Computed values

Formula; Space group; Functional; Remark; Highest zone-center phonon frequency [cm-1]; expt.
α-ZrNI; Pmmn; r2SCAN+D4; without LO-TO splitting; 634; -
monoclinic NaLiY2O4; C2, No. 5; r2SCAN; without LO-TO splitting; 456; -
monoclinic Ba7B16O31; C2, No. 5; r2SCAN; without LO-TO splitting; 1565; -
tetragonal holmium oxide chloride (HoOCl); P4/nmm, No. 129; r2SCAN+D4; without LO-TO splitting; 547; -
LiGeSbTe3; R3m; r2SCAN+rVV10; without LO-TO splitting; 313; -
orthorhombic Zn2PoO3Cl2; Pnma, No. 62; r2SCAN+rVV10; without LO-TO splitting; 706; -
monoclinic CsCaTaO4; P2_1/m, No. 11; r2SCAN; without LO-TO splitting; 780; -
TiO(OH)2; Pbam; r2SCAN; without LO-TO splitting; 3343; -
orthorhombic NaGa5Ti2O12; Pbam, No. 55; r2SCAN; without LO-TO splitting; 878; -
rhombohedral Be2GeO4; R-3, No. 148; r2SCAN; without LO-TO splitting; 954; -
triclinic Li3Sc(BO3)2; P-1, No. 2; PBEsol; without LO-TO splitting; 1231; -
orthorhombic ReTc5Sn2As12; Cmc2_1, No. 36; r2SCAN+rVV10; without LO-TO splitting; 328; -
B2O3; Fdd2; r2SCAN; without LO-TO splitting; 1533; -
LuCuSe2; P3m1; r2SCAN; without LO-TO splitting; 215; -
AgAsS2; C2/c; r2SCAN+rVV10; without LO-TO splitting; 362; -
Ga2S3; R3m; r2SCAN+rVV10; without LO-TO splitting; 430; Ga2S3 (Cc): highest zone-centre phonon 411 cm⁻¹ (powder, infrared spectroscopy)